{"formula": "TiNbInC(11-20) slab", "sg": "P-6m2", "case": "d_slab = 4.7 Å", "xc": "DFT-r2SCAN", "calculated bandgap [eV]": 0.00}
{"formula": "Mg3CuAg4", "sg": "C222", "xc": "DFT (LDA)", "mean atomic volume [Å3/atom]": 16.0}
{"formula": "CrSe2", "sg": "P63/mmc", "case": "neutral interstitial B, (0001)-oriented, in-plane biaxial strain of +1%, supercell size 24 atoms", "experiment": "CrSe2 (1H (trigonal prismatic) monolayer, P63/mmc): band gap = 0.75 eV (monolayer, film, nanostructure, scanning tunneling spectroscopy)", "xc": "DFT-HSE06", "remark": "doubtful: the cells may be in different spin or electronic states, so their differences needn't come from the stated change", "calculated maximum gap around the Fermi energy [eV]": 0.323, "calculated energy separation between the highest filled and lowest empty states [eV]": 0.323, "maximum site-projected spin moment [μ_B]": 2.682}
{"formula": "CsBiF6", "sg": "R-3", "case": "(11-20) surface, 8.0 Å film", "xc": "HSE06@PBE", "calculated bandgap [eV]": 5.57}
{"formula": "B2 RuAl", "sg": "Pm-3m", "case": "(110) surface, 4.2 Å film", "xc": "DFT-r2SCAN", "density of states N(E) averaged over approximately E_F ± 0.2 eV [states/eV per atom]": 1.333}
{"formula": "FeGa3(001) slab", "sg": "P42/mnm", "case": "d_slab = 9.7 Å", "xc": "DFT-PBEsol", "maximum site-projected spin moment [μ_B]": 1.200}
{"formula": "GeSi2O6", "sg": "C2", "case": "substitutional N on the O site (site 3 of 3), x_N = 16.7%", "xc": "DFT-PBE", "a [Å]": 8.849, "b-axis length [Å]": 5.071, "unit-cell edge length c [Å]": 5.605, "average of the 2 shortest interatomic distances from the doping site [Å]": 1.780, "change in cell volume per atom [%]": 2.371}
{"formula": "3R-CuInO2", "xc": "DFT-HSE06", "calculated lowest direct band-gap energy E_dir [eV]": 2.410}
{"formula": "Ti2RuAl", "sg": "P4/mmm", "xc": "DFT-PBEsol", "lowest zone-center optical phonon frequency (negative if imaginary) [cm-1]": 173.9}
{"formula": "ordered Sb2S1.5Te1.5(010) slab", "sg": "C2/m", "case": "d_slab = 8.2 Å", "xc": "HSE06+D3(BJ)", "electron affinity (EA) [eV]": 3.72}
{"formula": "SnGe3Se2Te2", "sg": "Pm", "xc": "DFT-PBE", "average electron effective mass [m_0]": 0.24}
{"formula": "SnSSe", "sg": "P21/m", "case": "two-dimensional (2D) nanosheet, 2 monolayers", "xc": "DFT-r2SCAN", "electron affinity (EA) [eV]": 5.24}